1. orthorhombic BiVO4 (bismuth vanadate) (space group Pbcn), neutral Bi_V, periodic cell with 48 atoms: PBE theoretical widest gap near the Fermi level 1.899 eV, theoretical gap between filled and empty levels 1.899 eV
2. rhombohedral InGaS2 (space group R3m): PBE+D3(BJ) bulk modulus 32 GPa
3. orthorhombic lead(II) oxide, two-dimensional structure, 2-layer-thick film: PBE+D3(BJ) theoretical smallest direct gap 2.611 eV; vs experiment: bulk PbO (P4/nmm): smallest direct gap = 2.84 eV (300 K, optical absorption)
4. orthorhombic SrSiN2 (space group Cmce): revPBE+D3(BJ) hole mass (harmonic mean over directions) 0.894 m_e
5. rhombohedral Sc3InN4(11-20) (space group R-3m), 8.0 Å thick film: PBEsol surface energy 2.6 J/m2
6. diamond-cubic germanium(001) (space group Fd-3m), 14.4 Å thick hydrogen-passivated film: PBE ionization energy 4.6 eV
7. trigonal In3AlN4 (space group P3m1), neutral V_In (site 3 of 3), periodic cell with 32 atoms: SCAN net spin moment of the cell 3 μB, largest spin moment on one atom 0.570 μB
8. monoclinic Sn2S3Se (space group Cm), two-dimensional structure, 4-layer-thick film: r2SCAN+D3(BJ) (remark: doubtful) ionization energy 6.2 eV
9. trigonal Cd2SeTe(11-20) (space group P3m1), 6.8 Å thick film: PBE0@PBE theoretical band gap 3.0 eV
10. Zr2InC MAX phase, Zn_In, 1 out of 8: LDA density of states within about 0.4 eV of the Fermi level 0.409 states/eV per atom
11. low cristobalite (silica), (001) facet, 10.7 Å thick film: r2SCAN+D4 (remark: doubtful: it includes the strain energy of another functional's geometry) surface energy 2.2 J/m2; vs experiment: SiO2 (amorphous): mean surface energy = 0.259 J/m² (296 K, heat of solution)
12. cubic Ga3AlN4 (space group P-43m), Si_Al, 1 out of 4: PET-OMat-S (machine-learned potential) substitution energy 0.8 eV
13. NaCl-type thorium monosulfide: r2SCAN density of states within about 0.2 eV of the Fermi level 0.625 states/eV per atom
14. CdO (cadmium oxide), thin film exposing the (001) face, slab thickness of about 12 Å: revPBE (remark: doubtful) work function 4.7 eV
15. orthorhombic WMoTe4 (space group Pmmn): HSE06@PBE theoretical smallest direct gap 1.253 eV
16. trigonal InGaAl2P4 (space group P3m1): SCAN theoretical smallest direct gap 1.451 eV
17. SnCuO2 (space group P4mm): r2SCAN+SOC mean Fermi velocity 4.335 10⁵ m/s
18. trigonal Cd2SSe (space group P3m1), neutral S_Se, periodic cell with 36 atoms: PBE0@PBE theoretical widest gap near the Fermi level 2.511 eV, theoretical gap between filled and empty levels 2.511 eV
19. orthorhombic HfNb3O8 (space group Pmmm): PBE+U density of states within about 0.4 eV of the Fermi level 0.446 states/eV per atom
20. rhombohedral Bi2SSe2 (space group R-3m), two-dimensional structure, 3-layer-thick film: PBE+D3(BJ) cleavage energy 0.4 J/m2
21. orthorhombic Hf3CoNiSi3 (space group Cmc21): r2SCAN energy of formation -0.9 eV/atom
22. molybdomenite (lead selenite), (001) facet, 6.4 Å thick film: LDA ionization energy 6.2 eV
23. tetragonal ZrSiS (zirconium silicon sulfide) (space group P4/nmm), O_S, 1 out of 8: PBEsol theoretical gap between filled and empty levels 0.000 eV
24. ZrTiN2 (space group P4/mmm), (110) surface, 6.6 Å film: LDA (VWN) theoretical band gap 0.0 eV